Computed values

Within HSE06, SrHOCl [P6$_3$mc, no. 186] (+2.25% (11-20) biaxial strain, out-of-plane dimension fixed) is found to have a computed direct band gap of 6.366 eV, a hole effective mass (harmonic mean over directions) of 1.922 m₀, an elastic strain energy of 4.068 meV per atom and an average of the two in-plane principal stresses (tension taken as positive) of 1.649 GPa.
Within LDA, CsCdN3O6 [R3] is found to have a computed direct band gap of 2.219 eV.
tetragonal beta-Bi$_2$O$_3$ was studied in PBEsol+D3(BJ), where its computed direct band gap equals 1.588 eV. In experiments on it, the band gap is 2.58 eV (β, tetragonal).
Within evGW@r²SCAN, HfAl$_2$F$_8$ [C2/m, no. 12] is found to have a computed direct band gap of 7.678 eV.
Within HSE06, MgCd2Zn2O5 [P1] (-3% biaxial strain in the (001) plane) is found to have a computed direct band gap of 1.915 eV.
Within HSE06, ordered RbMg$_{0.5}$Cd$_{0.5}$F$_3$ [Fm-3m, no. 225] ((001) in-plane biaxial strain of +2%) is found to have a computed direct band gap of 7.101 eV, an elastic strain energy of 3.984 meV per atom and an average of the two in-plane principal stresses (tension taken as positive) of 2.371 GPa.
antiperovskite Ca$_3$SnO ((110) in-plane biaxial strain of +1.5%) was studied in PBE0, where its computed direct band gap equals 1.072 eV.
Within BEEF-vdW, Be$_3$CdHg$_3$S$_7$ [R3m, no. 160] is found to have a computed direct band gap of 0.429 eV.
Within HSE12, alpha-GeTe [R3m] is found to have a computed direct band gap of 1.123 eV.
Within r²SCANh, Te$_2$O$_3$F$_2$ [P-1, no. 2] is found to have a computed direct band gap of 4.684 eV and a median of the energy distribution of optical transitions of 8.254 eV.
Cd3Zn2S5 [I-4m2] was studied in MS-PBEl, where its computed direct band gap equals 1.718 eV.
Within HSE06, CaHF [P4/nmm, no. 129] is found to have a computed direct band gap of 3.827 eV.
Within DD-r²SCANH, BaBiSbO6 [P312] is found to have a computed direct band gap of 4.338 eV.
Li$_2$GeO$_3$ [Cc, no. 9] was studied in r²SCAN0, where its computed direct band gap equals 6.507 eV. In the lab, Li2GeO3 (Cmc21) shows an optical gap of 6.0 eV.
C6H12N3OP [R3m] was studied in HSE12s, where its computed direct band gap equals 5.765 eV and its hole effective mass (harmonic mean over directions) equals 1.934 m₀.
Pb4GeS2Se3 [R-3m] was studied in r²SCAN+SOC (remark: doubtful: the gap is so narrow that the bands may be crossed or inverted), where its computed direct band gap equals 0.089 eV.